Calculated properties

Ru11Si5 (Pm-3m, cubic); MS-PBEl; magnetization M: 0.18 μB/atom
Ca3HfTiMnO9 (P3m1, trigonal); PBEsol (remark: doubtful); directionally averaged hole effective mass (harmonic mean): 3.212 m_0
TiNiCu4Al2 (Pmmm, orthorhombic), -1% (010) biaxial strain; r2SCAN; density of electronic states g(E) within roughly 0.2 eV on either side of the Fermi level: 0.569 states/eV per atom
Ta4CoNi (Cccm, orthorhombic); PBEsol; volume: 15.1 Å^3/atom
Na2MnSnSe4 (I-4, tetragonal), uniaxially strained by -2.4% along [001]; HSE06; calculated band gap: 2.12 eV
C2H4N4 (Cc); PBEsol+D3; volume: 9.1 Å^3/atom [experiment: volume = 10.35 Å³/atom (296 K, diffraction)]
UBi (Pm-3m); r2SCAN; density of electronic states g(E) within roughly 0.2 eV on either side of the Fermi level: 0.672 states/eV per atom; mean Fermi velocity ⟨vF⟩: 2.525 10⁵ m/s; spin polarization near the Fermi level: 61.24 %; isotropic shear modulus μ (Hill approximation): 21.81 GPa; Young's modulus (Voigt–Reuss–Hill average): 59.21 GPa; elastic stiffness constant C11: 91.82 GPa
VNiSi (Pnma, orthorhombic); AM05; density of electronic states g(E) within roughly 0.4 eV on either side of the Fermi level: 0.785 states/eV per atom
α-aluminium hydride, at 5 gigapascals; PBEsol; conduction-band effective mass: 0.33 m_0
Nb2Rh2In (I4/mmm); r2SCAN+D3(BJ)-ATM; enthalpy of formation: -0.41 eV atom⁻¹
Fe3Ir4Si (I4/mmm, tetragonal); PBEsol (remark: not the ground state); density of electronic states g(E) within roughly 0.2 eV on either side of the Fermi level: 1.104 states/eV per atom; spin polarization near the Fermi level: -29.79 %; isotropic shear modulus μ (Hill approximation): 107.7 GPa; Young's modulus (Voigt–Reuss–Hill average): 281.9 GPa; elastic stiffness constant C11: 338.0 GPa; elastic stiffness constant C12: 145.3 GPa
Ca4ZnCu5Sn2 (Amm2, orthorhombic); HISS; calculated band gap: 0.00 eV
PbFe4As10O22 (P-1, triclinic), -1% (001) biaxial strain; HSE06 (remark: not the ground state); largest atomic spin magnetic moment: 4.203 μB
Cd5HgSSe5 (P3m1, trigonal); PET-MAD-S 1.6 (machine-learned potential); elastic stiffness constant C44: 13.71 GPa; VRH Poisson's ratio: 0.351; polycrystalline longitudinal sound velocity: 3.495 km/s; aggregate shear-wave velocity VS: 1.673 km/s; elastic-constant Debye temperature TD: 183.6 K
Rb3TeO3F3 (R3, rhombohedral); PBEsol; conduction-band effective mass: 0.68 m_0
PbGe2Te3 (P2_1/m, monoclinic); WC (remark: doubtful: it includes the strain energy of another functional's geometry); enthalpy of formation: -0.10 eV atom⁻¹
Zn7Sn (Fm-3m, cubic); PBEsol; enthalpy of formation: 0.11 eV atom⁻¹
UPdAs2 (P4/nmm, tetragonal); r2SCAN; magnetization M: 0.00 μB/atom
NaCrF6 (Fm-3m, cubic); MS-PBEl (remark: doubtful: the average over energy may be far from the value at the Fermi level itself, and can even change the other way); density of electronic states g(E) within roughly 0.2 eV on either side of the Fermi level: 0.959 states/eV per atom
high-temperature barium metasilicate, -3.6% (100) biaxial strain; rigid-ion Morse (force field); energy difference ΔE with respect to the unstrained lattice: 11.70 meV per atom; average in-plane stress (σxx + σyy)/2 (tensile > 0): -3.351 GPa
Ti2RuNiBi2 (I-42d, tetragonal); LC-ωPBE; volume: 18.3 Å^3/atom
Ti3S4Te2 (P-3m1), -1.5% biaxial strain in the (0001) plane; rev-vdW-DF2; density of electronic states g(E) within roughly 0.2 eV on either side of the Fermi level: 0.426 states/eV per atom; energy difference ΔE with respect to the unstrained lattice: 4.779 meV per atom; average in-plane stress (σxx + σyy)/2 (tensile > 0): -2.228 GPa
Hf4Pd4BiSb3 (Fmm2, orthorhombic); HSE06+D3(BJ); density of electronic states g(E) within roughly 0.4 eV on either side of the Fermi level: 0.524 states/eV per atom
KAgMnCl6 (P312, trigonal); HSE06; enthalpy of formation: -1.11 eV atom⁻¹